ZrTa2Fe3 (P4/mmm)
functional: r2SCAN+SOC
density of states within about 0.2 eV of the Fermi level: 0.643 states/eV per atom
largest spin moment on one atom: 1.475 μB
largest orbital moment on one atom, in size: 0.034 μB

Co$_{4}$PdPt$_{3}$ (Cm), +1.5% shear strain between [100] and [010]
functional: PBEsol
mean distance to the nearest neighbour: 2.466 Å
shortest distance from Pt to its first shell of neighbours: 2.574 Å
longest distance from Pt to its first shell of neighbours: 2.885 Å

Ag$_{4}$Zn$_{5}$Al (P4/mmm)
functional: PBEsol
energy of formation: -0.03 eV/atom

TaMnPd6 (P4/mmm)
functional: HSE06
remark: doubtful: it includes the strain energy of another functional's geometry
energy of formation: -0.64 eV/atom

SrIrCo (Imma)
functional: LDA
calculated band gap: 0.00 eV

C7H8N4S (P21)
functional: HSE06+D3
shortest distance from N to its first shell of neighbours: 1.024 Å
longest distance from N to its first shell of neighbours: 1.447 Å

TiSOCl$_{6}$ (P$\bar{1}$)
functional: SOGGA11
remark: doubtful
mean electron mass: 3.52 m_e

Ti$_{2}$NbMoSe$_{8}$ (Cm)
functional: r2SCAN+rVV10
energy of formation: -0.98 eV/atom

PbHg$_{2}$MgTe$_{4}$ (R3m)
functional: HSE06
calculated smallest direct gap: 0.826 eV

FeRhPd2 (P4/mmm)
functional: PBEsol
volume: 13.7 Å³/atom

Cr$_{2}$Ru$_{3}$Ga (P4/mmm)
functional: BEEF-vdW
net moment: 0.53 μB/atom

BeAg2VSe4 (I-4)
functional: MACE-MPA-0 (machine-learned potential)
elastic constant C44: 18.77 GPa
Poisson's ratio (Hill average): 0.358
longitudinal speed of sound in a polycrystal: 3.641 km/s
transverse speed of sound in a polycrystal: 1.712 km/s
elastic Debye temperature: 200.0 K

zinc-blende InN
functional: MACE-MPA-0 (machine-learned potential)
volume: 16.2 Å³/atom
lab value: InN (P63mc): volume 15.39 Å³/atom (diffraction)

SnC$_{2}$N$_{2}$Se$_{2}$ (P$\bar{1}$), at 2 GPa
functional: r2SCAN+rVV10
remark: doubtful
hole mass (harmonic mean over directions): 0.535 m_e

TiNbCo5Pt (Pmm2)
functional: PBEsol
volume: 11.9 Å³/atom

In$_{2}$NbBr$_{6}$ (C2/m)
functional: MACE-MPA-0 (machine-learned potential)
volume: 34.4 Å³/atom

SrCuO6I (P-31c), -3% biaxial strain in the (0001) plane
functional: PET-OMat-S (machine-learned potential)
volume: 13.7 Å³/atom

RuO$_{4}$ (C2/c), at 6 GPa
functional: r2SCAN+D3(BJ)
lattice constant a: 8.634 Å
lattice constant b: 4.025 Å
lattice constant c: 7.779 Å
density: 4.540 g/cm³
mean distance to the nearest neighbour: 1.685 Å
shortest distance from O to its first shell of neighbours: 1.684 Å
lab value: RuO4 (monoclinic, C2/c) at ambient pressure: density 3.29 g/cm³ (relative density)

VCoSi (Pnma), +3.6% shear strain between [100] and [010]
functional: PBEsol
density of states within about 0.4 eV of the Fermi level: 0.753 states/eV per atom
energy relative to the unstrained cell: 7.728 meV/atom
shear stress: 5.858 GPa

Hf$_{5}$Ir$_{4}$Pd (P4/mmm)
functional: PET-MAD-S 1.6 (machine-learned potential)
lowest optical phonon at the zone centre (negative if imaginary): 30.37 cm⁻¹

RuB (P-6m2), +1.6% uniaxial strain along [11-20], other dimensions held
functional: HSE06
calculated band gap: 0.00 eV

SbAlCl$_{6}$ (C2/m)
functional: HSE06+D3
density: 2.328 g/cm³
mean distance to the nearest neighbour: 2.206 Å
lattice constant a: 14.64 Å
lattice constant b: 11.58 Å
lattice constant c: 6.496 Å
β of the conventional cell: 110.5 °

SrCd$_{2}$N$_{2}$ (P$\bar{3}$m1)
functional: WC
lowest optical phonon at the zone centre (negative if imaginary): 109.8 cm⁻¹

davemaoite (CaSiO$_{3}$) (Pm$\bar{3}$m)
functional: WC
volume: 9.2 Å³/atom
lab value: CaSiO3 (P-1): volume 12.18 Å³/atom (diffraction)

Na$_{4}$ZnP$_{2}$ (R$\bar{3}$m)
functional: PBEsol
volume: 24.7 Å³/atom

C2F4 (P21/c), at 2 GPa
functional: HSE06+D3
lattice constant a: 4.348 Å
lattice constant b: 5.858 Å
lattice constant c: 6.106 Å
density: 2.434 g/cm³
mean distance to the nearest neighbour: 1.316 Å
shortest distance from C to its first shell of neighbours: 1.314 Å

CsGeI$_{2}$Br (Pmmm)
functional: optB88-vdW
bulk modulus: 20 GPa

C$_{3}$H$_{3}$IN$_{2}$O$_{3}$ (P2$_{1}$/m)
functional: r2SCAN+rVV10
energy of formation: -0.10 eV/atom

Fe$_{3}$AlN$_{4}$ (R3m)
functional: MACE-MPA-0 (machine-learned potential)
lowest optical phonon at the zone centre (negative if imaginary): 74.65 cm⁻¹

C$_{6}$H$_{10}$O$_{6}$ (C2), at 6 GPa
functional: HSE06+D3(BJ)
calculated band gap: 5.78 eV

GaAlSb$_{2}$ (P6$_{3}$mc)
functional: rev-vdW-DF2
volume: 28.2 Å³/atom

C$_{23}$H$_{12}$F$_{3}$NO$_{6}$Se$_{4}$ (P$\bar{1}$)
functional: optB88-vdW
remark: doubtful: it includes the strain energy of another functional's geometry
energy of formation: -0.30 eV/atom